Calculated properties

[DFT (PBE)] YTe (space group F-43m): bulk modulus = 40 GPa; vs measured: YTe (phase not stated): bulk modulus = 67 GPa
[r2SCAN meta-GGA] B2 MnNi (remark: not the ground state): density of states within about 0.4 eV of the Fermi level = 0.580 states/eV per atom, spin polarisation near the Fermi level = 3.01 %, largest spin moment on one atom = 3.868 μB
[DFT (PBE)] YAl4BN6 (space group P3m1): calculated band gap = 2.11 eV
[DFT-LDA] LaSc4InN6 (space group C2/m): mean electron mass = 0.44 m_e
[PET-MAD-S 1.6 (machine-learned potential)] CuIn4 (space group C2/m) (remark: doubtful: it relaxed to a cell whose proportions differ from the given one's by over 8%): volume = 22.7 Å³/atom
[DFT (PBEsol)] Y2CdSe4 (space group P3m1), P3m1 configuration, 50% heteroatomic pairs: density = 4.397 g/cm³, mean distance to the nearest neighbour = 2.637 Å
[PBE+D3(BJ)] InBSb2 (space group P3m1): density of states within about 0.2 eV of the Fermi level = 0.250 states/eV per atom, mean Fermi velocity = 5.050 10⁵ m/s
[PET-MAD-S 1.6 (machine-learned potential)] Ga4Al2P5Sb (space group Pm) (remark: without LO-TO splitting): top optical phonon = 443 cm-1
[PBE+D3(BJ)] NbWS2Se2 (space group P3m1): volume = 19.1 Å³/atom
[DFT (PBE)] MnVP2 (space group P-3m1): volume = 13.0 Å³/atom
[PET-OMat-S (machine-learned potential)] TaHf2N3 (space group P-6m2): energy of formation = -1.37 eV/atom
[PW91] BaCd2P2 (space group P-3m1), -0.8% (0001) biaxial strain: calculated smallest direct gap = 0.700 eV; vs measured: unstrained BaCd2P2 (P-3m1): band gap = 1.46 eV (powder, photoluminescence)
[HSE06 hybrid DFT] tetragonal Cu2HgI4: calculated smallest direct gap = 1.696 eV; vs measured: Cu2HgI4 (I-42m): band gap = 1.96 eV (film, optical measurement)
[PBE+D3(BJ)] BiSe2 (space group C2/m): calculated band gap = 0.58 eV
[DFT (PBE)] PtAgCuTa (space group Pmmm) (remark: doubtful): density of states within about 0.2 eV of the Fermi level = 0.702 states/eV per atom, mean Fermi velocity = 3.702 10⁵ m/s
[PBE+D3(BJ)] CaSn2ZnO4 (space group I4mm), -2% (001) biaxial strain: calculated smallest direct gap = 1.740 eV
[PW91] TaTi2C2N (space group P-3m1): density of states within about 0.2 eV of the Fermi level = 0.354 states/eV per atom
[optB88-vdW] TaReSe4 (space group P-6m2): volume = 22.0 Å³/atom
[r2SCAN+D3(BJ)-ATM] TiVO4 (space group I-4m2), initial structure: I-4m2: net moment = 0.17 μB/atom
[DFT (PBE)] MgCdSTe (space group P3m1), +2% (0001) biaxial strain: calculated band gap = 0.67 eV
[PBE+D3(BJ)] CdSnO2 (space group P4/nmm): mean electron mass = 0.59 m_e
[PET-MAD-S 1.6 (machine-learned potential)] MgHgCu (space group Imma): bulk modulus = 80 GPa
[WC] La2Au2GePb (space group P3m1): calculated band gap = 0.00 eV
[HSE06 hybrid DFT] ZrSSe (space group P3m1): calculated smallest direct gap = 2.005 eV